Q: What does HSE06 give for Cd4HgS4Te in Cm (+0.8% biaxial strain in the (001) plane)?
A: The calculated Eg^dir is 1.047 eV, the strain energy Es is 0.566 meV atom⁻¹ and the avg. in-plane stress (+ = tension) is 0.493 GPa.

Task: estimate the HSE06+D3 result for BClBrI in P21/m (+1% biaxial strain in the (010) plane, other dimensions held).
Answer: calculated Eg^dir 4.730 eV

Q: What does HSEsol give for corundum-type Ta2Mg4O9 in P-3c1 ((11-20) in-plane biaxial strain of -1%)?
A: The calculated Eg^dir is 5.759 eV.

Q: What does PBEsol give for RbScGaF7 in Amm2 (+2.4% uniaxial strain along [001])?
A: The calculated Eg^dir is 4.709 eV.

Task: estimate the GW (G0W0 from HSE06) result for MgZnS2 in P-4m2 (-0.75% biaxial strain in the (001) plane).
Answer: calculated Eg^dir 4.644 eV

Task: estimate the HSEsol result for a freestanding sheet of InSiTe3.
Answer: calculated Eg^dir 1.466 eV and directionally averaged hole effective mass (harmonic mean) 0.326 m₀

Task: estimate the GW (G0W0 from r2SCAN) result for Ga4In2SeS5 in Cm.
Answer: calculated Eg^dir 2.280 eV

Q: What does r2SCANh give for PdRaCl6 in R-3m?
A: The calculated Eg^dir is 1.675 eV.

Experimentally, unstrained SnZnAs2 (I-42d) has a band gap of 0.73 eV.
Task: estimate the HSEsol result for chalcopyrite SnZnAs2 (+1.5% (001) biaxial strain, out-of-plane dimension fixed).
Answer: calculated Eg^dir 0.390 eV

Task: estimate the HSE06 result for CaTeO3 in P21/c (keeping the SrTeO3 lattice).
Answer: calculated Eg^dir 5.211 eV

Experimentally, AlAgSe2 (I-42d) has a band gap of 2.7 eV (powder, diffuse reflectance).
Q: What does SCAN give for AlAgSe2 in P3m1?
A: The calculated Eg^dir is 1.517 eV.

In the lab, unstrained SnZnSb2 (I-42d) shows a band gap of 0.4 eV.
Task: estimate the HISS result for chalcopyrite-type SnZnSb2 (+3% strain along [100], no Poisson relaxation).
Answer: calculated Eg^dir 0.665 eV, strain energy Es 6.738 meV atom⁻¹ and stress along the uniaxial loading direction (positive for tension) 2.279 GPa

Q: What does PBEsol give for Mo4ZrHfO16 in Pm ((001) in-plane biaxial strain of -0.8%)?
A: The calculated Eg^dir is 3.348 eV.

Q: What does HSE06 give for H2CdF4 in C2/m (at 7.5 GPa)?
A: The calculated Eg^dir is 7.319 eV and the directionally averaged hole effective mass (harmonic mean) is 2.462 m₀.

Q: What does HSE06 give for MgCd3Te4 in I-42m (+1.5% biaxial strain in the (110) plane, other dimensions held)?
A: The calculated Eg^dir is 1.774 eV, the directionally averaged hole effective mass (harmonic mean) is 0.304 m₀, the strain energy Es is 3.752 meV atom⁻¹ and the avg. in-plane stress (+ = tension) is 1.261 GPa.

Task: estimate the rVV10 result for C5FeO5 in C2/c (at 1 GPa).
Answer: calculated Eg^dir 3.341 eV

Task: estimate the TASK result for C3HClTe3 in P21/c.
Answer: calculated Eg^dir 1.325 eV

Task: estimate the B1WC result for BeHg4Se5 in I-4 (-1.6% biaxial strain in the (100) plane).
Answer: calculated Eg^dir 0.490 eV

Q: What does HSE06 give for Al5In3PAs7 in R3m?
A: The calculated Eg^dir is 1.407 eV.

Measurements on unstrained BaS (NaCl type, Fm-3m) find a smallest direct gap of 3.94 eV (single crystal, 2 K, direct gap at X point).
Q: What does GW (G0W0 from HSE06) give for rocksalt BaS in Fm-3m ((111) in-plane biaxial strain of +0.8%)?
A: The calculated Eg^dir is 4.016 eV.

Task: estimate the evGW0@PBEsol result for Ga2Pb2O5 in Immm.
Answer: calculated Eg^dir 3.700 eV

Q: What does DD-r2SCANH+SOC give for Zn5Hg2S7 in I-4m2?
A: The calculated Eg^dir is 2.089 eV.

Task: estimate the GW (G0W0 from PBEsol) result for C12H16NiO2S8 in P-1.
Answer: calculated Eg^dir 1.725 eV

Task: estimate the HSE06 result for ScYSe2O6F2 in Pm.
Answer: calculated Eg^dir 5.302 eV

Task: estimate the HSE06 result for Ba3Sc4O9 in R-3.
Answer: calculated Eg^dir 5.395 eV

Task: estimate the HSE06+D3(BJ) result for C18H16N4O2 in P-1 (6 GPa).
Answer: calculated Eg^dir 2.344 eV

Q: What does r2SCAN give for Zn7CdS8 in P3m1?
A: The calculated Eg^dir is 2.189 eV.

Task: estimate the HSE06 result for CaSiCl6 in Fm-3m.
Answer: calculated Eg^dir 3.759 eV

Task: estimate the HSE06+D3(BJ) result for C2H9N11O8 in C2/c (at 0.5 GPa).
Answer: calculated Eg^dir 4.700 eV and directionally averaged hole effective mass (harmonic mean) 6.313 m₀

In the lab, Ga2O3 (β, C2/m) shows a smallest direct gap of 4.9 eV (ARPES).
Task: estimate the rev-vdW-DF2 result for Ga2O3 in Pbca.
Answer: calculated Eg^dir 2.617 eV

Q: What does r2SCAN give for Ba2MoO5 in I4mm?
A: The calculated Eg^dir is 3.477 eV.

Q: What does M05-2X give for Na2CsAs in R-3m?
A: The calculated Eg^dir is 2.405 eV.